Simulation summary

| Compound | Space group | Case | Theory | Remark | Result | experimental value |
|---|---|---|---|---|---|---|
| intermetallic PtIrNi2Al4 | Amm2 | - | MACE-MPA-0 (machine-learned potential) | - | E_f -0.79 eV/atom | - |
| KCN5O2 | Cc | under biaxial strain of -1% in the (001) plane | HSE06 | - | first-shell C bond distance (max.) 1.422 angstrom; strain along the (001) plane normal 0.868 % | - |
| C7H5Br2NO2 | P-1 | - | r2SCAN+rVV10 | doubtful | CBM effective mass 5.28 m_e | - |
| Na2H11PO8 | Pmn21 | +3% uniaxial strain along [100] | r2SCAN+D3(BJ) | - | lowest optical phonon frequency at Γ (imaginary shown as negative) 56.13 cm⁻¹ | - |
| TiWMoCo | Imm2 | -0.5% uniaxial strain along [010] | PBEsol | - | first-shell W bond distance (max.) 3.142 angstrom; mean transverse strain ε_trans 0.165 % | - |
| cesium lithium silver fluoride (CsLiAgF6) | P-31c | - | LDA | doubtful: the average over energy may be far from the value at the Fermi level itself, and can even change the other way | DOS near EF (about ±0.4 eV) 0.602 states/eV per atom | - |
| aluminum tin antimonide (AlSnSb) | P-3m1 | - | r2SCAN | - | orientationally averaged effective hole mass (harmonic average) 0.185 m_e | - |
| ZrS | P-62m | - | RPA@r2SCAN | - | E_f -1.59 eV/atom | - |
| strontium stannate (SrSnO3) | Imma | under biaxial strain of -2% in the (100) plane | r2SCAN | - | CBM effective mass 0.34 m_e | - |
| HgPb3Se2Te2 | Cmmm | - | r2SCAN | - | atomic volume 30.9 Å³ per atom | - |
| intermetallic TiCoNi2Al4 | P4/mmm | - | MS-B86bl | - | atomic volume 12.9 Å³ per atom | - |
| intermetallic Ag8Al3Ga3 | Pm | Pm ordered phase, 42% dissimilar pairs | HSE12s | doubtful: it includes the strain energy of another functional's geometry | ΔE relative to the Pm ordered structure (67% unlike pairs) -3.275 meV/atom | - |
| niobium chromium manganese oxide (NbCr2MnO8) | Cm | - | r2SCAN | - | magnetic moment 0.67 μB per atom | - |
| Ca4PS2Cl | I4/mmm | - | PBEsol | - | E_f -1.96 eV/atom | - |
| ilmenite cadmium titanate | - | - | PBEsol | doubtful | CBM effective mass 2.00 m_e | - |
| BaCu2O2 | I41/amd | - | LDA | - | atomic volume 15.4 Å³ per atom | volume = 16.48 Å³/atom (diffraction) |